{"formula": "L21 FeCo2Ga", "case": "substitutional Na on the Fe site (NaFe), 1 in 8", "xc": "BEEF-vdW", "remark": "doubtful: it includes the strain energy of another functional's geometry", "substitution energy [eV]": 2.7}
{"formula": "PtTa2Te5Se", "sg": "Cm", "xc": "optB88-vdW", "remark": "doubtful: it includes the strain energy of another functional's geometry", "energy of mixing from PtTa2Se6 and PtTa2Te6 in the C2/m structure [meV/atom]": 1.627}
{"formula": "Y3IrNi2Al3(10-10) surface", "sg": "P-62m", "case": "12.1 Å film", "xc": "HSE06", "work function [eV]": 3.1}
{"formula": "SrCuSF", "sg": "P4/nmm", "case": "(100) surface, 17.5 Å film", "xc": "r2SCAN+D4", "ionization energy [eV]": 3.6}
{"formula": "ordered Hf0.75Ti0.25P(11-20) surface", "sg": "P3m1", "case": "5.4 Å film", "xc": "PBEsol", "density of states within about 0.2 eV of the Fermi level [states/eV per atom]": 0.476}
{"formula": "Nb2WSi2(1 0 1) surface", "sg": "P4/mbm", "case": "9.3 Å film", "xc": "BEEF-vdW", "work function [eV]": 4.2}
{"formula": "Tl5BiTe4(0 1 0) surface", "sg": "C2/m", "case": "9.0 Å film", "xc": "r2SCAN", "surface energy [J/m2]": 0.2}
{"formula": "YGaAl6N8", "sg": "P-42m", "case": "neutral Ga-on-Al antisite (site 1 of 3), 32-atom cell, from the pure elements", "xc": "HSE06", "remark": "doubtful: it includes the strain energy of another functional's geometry", "formation energy [eV]": 1.8}
{"formula": "Au5Sn", "sg": "R32", "case": "Ga substituting for Au (next to 10 Au and 2 Sn), 5% Ga", "xc": "r2SCAN", "remark": "doubtful", "density of states within about 0.4 eV of the Fermi level [states/eV per atom]": 0.238}
{"formula": "Cd2HgTe3(0 1 0) surface", "sg": "Cc", "case": "20.7 Å film", "xc": "HSE06", "mean distance to the nearest neighbour [Å]": 2.811, "distance between the film's outermost nuclei [Å]": 18.96, "shortest distance between two atoms [Å]": 2.769}
{"formula": "TaNb3C2", "sg": "Pmn21", "xc": "SG4", "remark": "doubtful: it includes the strain energy of another functional's geometry", "formation energy [eV/atom]": -0.6}
{"formula": "Rb4AlIn3Bi4H4", "sg": "P3m1", "xc": "PBEsol+D3(BJ)", "remark": "doubtful: it includes the strain energy of another functional's geometry", "formation energy [eV/atom]": -0.3}
{"formula": "SrNi2TeO6", "sg": "R3", "case": "neutral Cu in an interstitial position (Cu_i), 40-atom cell", "xc": "HSE06", "theoretical gap between filled and empty levels [eV]": 1.199, "net spin moment of the cell [μB]": 1, "largest spin moment on one atom [μB]": 1.692}
{"formula": "pyrite-type PbO2", "sg": "Pa-3", "case": "(110) surface, 7.6 Å film", "xc": "SG4", "theoretical smallest direct gap [eV]": 0.229}
{"formula": "D0a NbPt3", "xc": "PBEsol", "volume [Å³/atom]": 15, "measured": "NbPt3 (P21/m): volume 15.35 Å³/atom (diffraction)"}
{"formula": "ZrTeS4", "case": "substitutional Se on the S site (SeS) (next to 2 Te and 1 Zr) in a sheet, 1 in 48", "xc": "r2SCAN", "remark": "doubtful: the cells may differ in a second way, such as a distortion that only some of them made, so their differences needn't come from the stated change", "electron affinity [eV]": 4.7}
{"formula": "Mo3N2", "sg": "C2/c", "case": "neutral Mo interstitial (Mo_i), 30-atom cell", "xc": "HSE06", "density of states within about 0.4 eV of the Fermi level [states/eV per atom]": 0.370}
{"formula": "Hf3TiBi2P2", "sg": "P3m1", "case": "(11-20) surface, 9.4 Å film", "xc": "LDA", "density of states within about 0.2 eV of the Fermi level [states/eV per atom]": 0.483}
{"formula": "Au6Ag2Ge(0 1 0) surface", "sg": "Cmmm", "case": "14.1 Å film", "xc": "HSE06", "density of states within about 0.2 eV of the Fermi level [states/eV per atom]": 0.303}
{"formula": "Nb3WNi4Ge4", "sg": "Pm", "xc": "HSE06", "volume [Å³/atom]": 14}
{"formula": "RuRhNi2Al4", "sg": "P4/mmm", "case": "substitutional Ag on the Ru site (AgRu), 1 in 4", "xc": "r2SCAN", "lattice constant a [Å]": 4.147, "lattice constant c [Å]": 5.918, "mean distance from the doped site to its 8 nearest neighbours [Å]": 2.605, "change in volume per atom [%]": 1.394}
{"formula": "Mg4La4ZnCd3In4", "sg": "P-43m", "xc": "PET-MAD-S 1.6 (machine-learned potential)", "transverse speed of sound in a polycrystal [km/s]": 1.589, "elastic Debye temperature [K]": 182.0}
{"formula": "Al2VO5", "sg": "Cmcm", "case": "(001) surface, 9.6 Å film", "xc": "r2SCAN", "ionization energy [eV]": 5.7}
{"formula": "HfTiN2Se", "sg": "C2/m", "xc": "r2SCAN", "density [g/cm³]": 7.903, "mean distance to the nearest neighbour [Å]": 2.176, "lattice constant a [Å]": 14.34, "lattice constant b [Å]": 3.536, "lattice constant c [Å]": 6.061, "β of the conventional cell [°]": 114.3}